DFT results

Within rev-vdW-DF2, In5GaSe6 (space group Cm) (+1% biaxial strain in the (001) plane) (remark: doubtful: the gap is so narrow that the bands may be crossed or inverted) is found to have a calculated Eg (direct) of 0.058 eV.
triclinic Zr2VCo2Cu (space group P1) was studied in HSE06 (remark: doubtful: it includes the strain energy of another functional's geometry), where its relative energy E_rel (reference: C2/m ordering) equals -7.070 meV atom⁻¹.
4H-Si (space group P63/mmc) was studied in GFN1-xTB (tight binding), where its bulk modulus K equals 84 GPa. In the lab, Si (Fd-3m) shows a bulk modulus of 97.8 GPa.
rhombohedral Hf5Al2N3 (space group R-3m) (-1% uniaxial strain along [11-20]) was studied in PET-MAD-S 1.6 (machine-learned potential), where its strain energy Es equals 1.265 meV atom⁻¹ and its uniaxial stress (+ tensile, − compressive) equals -2.711 GPa.
Fe2Al3Ga (space group Fd-3m) was studied in SevenNet-l3i5 (machine-learned potential), where its lowest zone-centre optic mode frequency (negative when imaginary) equals 96.00 cm⁻¹.
TiSiO4 (space group Cmmm) was studied in rigid-ion Morse (force field), where its volume equals 9.4 A^3/atom.
trigonal Zr2TiSe3Te3 (space group P3m1) (at 3 GPa) was studied in rev-vdW-DF2, where its volume equals 24.4 A^3/atom.
rhombohedral C3H12GaN (space group R3m) (at 2 GPa) was studied in HSE06+D3, where its calculated Eg (direct) equals 6.997 eV.